With MS2, we obtain for Mg3Al2Si3O12 in Ia-3d an elastic tensor component C33 of 298 GPa, an elastic tensor component C44 of 90.3 GPa and an elastic tensor component C66 of 90.3 GPa. In experiments on it, the C44 is 91.6 GPa (pyrope, garnet, single crystal, 298 K).

With revPBE, we obtain for Ca2Fe2O5 in #62 an elastic tensor component C33 of 181 GPa, an elastic tensor component C44 of 58.1 GPa and an elastic tensor component C66 of 55.1 GPa.

With r²SCAN+D3, we obtain for L12 CoPt3 an elastic tensor component C33 of 355 GPa, an elastic tensor component C44 of 126 GPa and an elastic tensor component C66 of 126 GPa. As measured, CoPt3 (Pm-3m) has a C44 of 102 GPa (L12 ordered (Cu3Au type), single crystal, 300 K, inelastic neutron scattering).

With BLYP, we obtain for hexagonal GaN an elastic tensor component C33 of 339 GPa, an elastic tensor component C44 of 90.3 GPa and an elastic tensor component C66 of 107 GPa. In experiments on it, the C33 is 398 GPa (wurtzite, single crystal, bulk), the C44 is 105 GPa (single crystal, 300 K) and the C66 is 123 GPa (give or take 10).

Calculations on YNi2B2C in #139 with GGA-PBE yield an elastic tensor component C33 of 270 GPa, an elastic tensor component C44 of 61.4 GPa and an elastic tensor component C66 of 127 GPa. As measured, YNi2B2C (I4/mmm) has a C33 of 261 GPa (single crystal, 300 K, resonant ultrasound spectroscopy), a C44 of 64.3 GPa (77 K, ultrasonic phase method) and a C66 of 140 GPa (77 K, ultrasonic phase method).

Calculations on Cs2AgBiCl6 double perovskite with revTPSS yield an elastic tensor component C33 of 40.6 GPa, an elastic tensor component C44 of 7.5 GPa and an elastic tensor component C66 of 7.5 GPa. Experiment gives Cs2AgBiCl6 (Fm-3m) a C44 of 8.6 GPa (give or take 1, at 293 K, by Brillouin light scattering, on a single crystal).

Calculations on BaZnF4 in #36 with PBE0 yield an elastic tensor component C33 of 83.8 GPa, an elastic tensor component C44 of 18.4 GPa and an elastic tensor component C66 of 27.8 GPa.

Calculations on Al in #225 with PBE0 yield an elastic tensor component C33 of 135 GPa, an elastic tensor component C44 of 31.2 GPa and an elastic tensor component C66 of 31.2 GPa. In the lab, it shows a C44 of 28.3 GPa (at room temperature, on a single crystal).

Calculations on cubic BAs in #216 with PBE+D3 yield an elastic tensor component C33 of 278 GPa, an elastic tensor component C44 of 153 GPa and an elastic tensor component C66 of 153 GPa. Experiment gives it a C44 of 149 GPa (zinc blende, single crystal, 300 K, picosecond ultrasonics with literature bulk modulus).

With BLYP, we obtain for cubic CsPbCl3 an elastic tensor component C33 of 41.7 GPa, an elastic tensor component C44 of 5.2 GPa and an elastic tensor component C66 of 5.2 GPa. In experiments on CsPbCl3 (Pm-3m), the C44 is 5.04 GPa (by ultrasound).

With r²SCAN0, we obtain for Ti2InC in #194 an elastic tensor component C33 of 299 GPa, an elastic tensor component C44 of 104 GPa and an elastic tensor component C66 of 126 GPa.

With optB88-vdW, we obtain for Be3Mn4Si3O12S in #218 an elastic tensor component C33 of 160 GPa, an elastic tensor component C44 of 51.5 GPa and an elastic tensor component C66 of 51.5 GPa.

With vdW-DF2, we obtain for Ca2N in #166 an elastic tensor component C33 of 53.1 GPa, an elastic tensor component C44 of 3.4 GPa and an elastic tensor component C66 of 35.9 GPa.

With optB88-vdW, we obtain for γ-CuBr in F-43m an elastic tensor component C33 of 53.5 GPa, an elastic tensor component C44 of 15.4 GPa and an elastic tensor component C66 of 15.4 GPa. In experiments on it, the C44 is 14.7 GPa.

With GGA-PBE, we obtain for BeAl2O4 in #62 an elastic tensor component C33 of 482 GPa, an elastic tensor component C44 of 134 GPa and an elastic tensor component C66 of 130 GPa.

Calculations on pyrite-type PtSb2 in Pa-3 with r²SCAN+rVV10 yield an elastic tensor component C33 of 254 GPa, an elastic tensor component C44 of 59.2 GPa and an elastic tensor component C66 of 59.2 GPa. Experimentally, it has a C44 of 59 GPa (pyrite, single crystal, 298 K, ultrasonic pulse-echo).